We ran PET-MAD-S 1.6 (machine-learned potential) on La2TeS [R3m] and found that its lowest optical phonon at the zone centre (negative if imaginary) is 98.74 cm⁻¹.

When LaPd4In2 [I4/mmm] is calculated with AM05 (remark: doubtful: it includes the strain energy of another functional's geometry), the formation energy is -0.7 eV per atom.

When LiInRuH6 [P312] is calculated with DFT (r2SCAN) (remark: doubtful), the hole mass (harmonic mean over directions) is 4.334 m_e.

We ran r2SCAN-L on Pb3HgSnS5 [R3m] and found that its volume is 25 Å³ per atom.

When Ga4PAs2Sb [I-4, #82] is calculated with DFT (PBEsol), the volume is 23 Å³ per atom.

When Ti3NbZn2 [P4/mmm] is calculated with hybrid DFT (HSE06) (remark: without LO-TO splitting), the highest zone-center phonon is 265 cm⁻¹.

We ran WC on In6N4PAs [P3m1, #156] and found that its calculated band gap is 0.0 eV.

We ran DFT (r2SCAN) on SnGeO3 [R3m] and found that its density is 6.904 g/cm³, its mean distance to the nearest neighbour is 1.942 Å, its lattice constant a is 5.451 Å, its lattice constant c is 6.711 Å and its mean distance from the Sn site to its 3 nearest neighbours is 2.283 Å.

We ran DFT (r2SCAN) on TiRh2Al3 [P4/mmm] and found that its volume is 14 Å³ per atom.

When MgCdZn2S4 [P-42m, #111] (on the lattice of MgCdZn2Se4) is calculated with PBEsol+D3(BJ), the calculated smallest direct gap is 1.405 eV.

When AgCd2GaSe4 [I-42m, #121] is calculated with DFT (r2SCAN), the bulk modulus is 55 GPa.

When In3AlSbAs3 [Amm2, #38] is calculated with DFT (r2SCAN), the lowest optical phonon at the zone centre (negative if imaginary) is 42.76 cm⁻¹.

We ran PBEsol+D3(BJ) on BaRaCaSeO6 [F-43m] (on the lattice of BaRaCaTeO6) and found that its lowest optical phonon at the zone centre (negative if imaginary) is 94.21 cm⁻¹, its mean electronic relative permittivity is 4.270, its long-wavelength refractive index (mean over directions) is 2.066 and its birefringence (extraordinary less ordinary index) is 0.000.

We ran TM on AuHg2BSe4 [I-4, #82] and found that its calculated band gap is 0.0 eV.

When Nb3MoS8 [R3m] is calculated with rVV10, the formation energy is -1.1 eV per atom.

We ran LDA+U on BaCdCu2O4 [Cmmm, #65] (remark: doubtful: it includes the strain energy of another functional's geometry) and found that its energy of mixing from BaCu3O4 and BaCd3O4 in the Cmmm structure is 61.16 meV/atom.

When Tl2Ga2Se3Te [R3m, #160] is calculated with SevenNet-l3i5+D3(BJ) (machine-learned potential), the shear modulus (Hill average) is 9.04 GPa, the Young's modulus (Hill average) is 24.30 GPa, the elastic constant C11 is 57.13 GPa, the elastic constant C12 is 27.73 GPa, the elastic constant C13 is 12.04 GPa and the elastic constant C33 is 32.05 GPa.

We ran LDA+U on KNa2VO8 [I-42m, #121] and found that its volume is 12 Å³ per atom.

When Ta3Cr [P4/mmm] (on the lattice of Ta3W) is calculated with BLYP, the spin polarisation near the Fermi level is -23.79 % and the largest spin moment on one atom is 1.241 μB.

When PtPdAl2 [Fm-3m] is calculated with MS2, the density of states within about 0.2 eV of the Fermi level is 0.320 states/eV per atom and the mean Fermi velocity is 10.02 10⁵ m/s.

We ran N12-SX on ZnV2O6 [C2, #5] and found that its calculated smallest direct gap is 4.155 eV. When ZnV2O6 (C2/m) is measured, the smallest direct gap is 2.6 eV (powder, diffuse reflectance).

We ran DFT (PBEsol) on VTiSi [P4/nmm, #129] and found that its volume is 14 Å³ per atom.

We ran HSE06+BSE on BeS [P-3m1, #164] (-3% biaxial strain in the (0001) plane, other dimensions held) and found that its binding energy of the lowest direct exciton is 0.553 eV and its refractive index at 589 nm with excitons is 2.357.

We ran vdW-DF on CsKS [R-3m, #166] and found that its hole mass (harmonic mean over directions) is 3.485 m_e.

When Cs2SnGeF2Br4 [Pm, #6] is calculated with r2SCAN+SOC (remark: doubtful), the hole mass (harmonic mean over directions) is 1.652 m_e.

We ran DFT (PBEsol) on HfZr2SiC4 [P3m1, #156] (+1.5% biaxial strain in the (11-20) plane) (remark: doubtful) and found that its mean electronic relative permittivity is 15.45 and its long-wavelength refractive index (mean over directions) is 3.930.

We ran hybrid DFT (HSE06) on NbRuNiAl [I-4m2, #119] (at 8 GPa) and found that its volume is 13 Å³ per atom.

When KLu2NbO6 [R3] is calculated with MACE-MPA-0 (machine-learned potential), the shear modulus (Hill average) is 54.30 GPa, the Young's modulus (Hill average) is 141.3 GPa, the elastic constant C11 is 216.8 GPa, the elastic constant C12 is 101.9 GPa, the elastic constant C13 is 66.37 GPa and the elastic constant C33 is 176.1 GPa.

We ran PBEsol+SOC on PRhF6 [R-3, #148] and found that its magnetic moment is 0.2 μB per atom.

We ran LAK on Pt2Ge [I4/mmm, #139] (remark: doubtful: it includes the strain energy of another functional's geometry) and found that its formation energy is -0.4 eV per atom.

We ran DFT (r2SCAN) on MgAl2O4 spinel [Fd-3m, #227] (remark: without LO-TO splitting) and found that its highest zone-center phonon is 770 cm⁻¹. In the lab, it shows a highest zone-centre phonon of 768 cm⁻¹ (cubic spinel, single crystal, confocal Raman).

When GaAl2N3 [P-3m1, #164] is calculated with DFT (PBEsol), the calculated band gap is 2.8 eV. Measurements on GaAl2N3 (alloy, P63mc) find a band gap of 4.87 eV (film, optical transmittance and reflectance).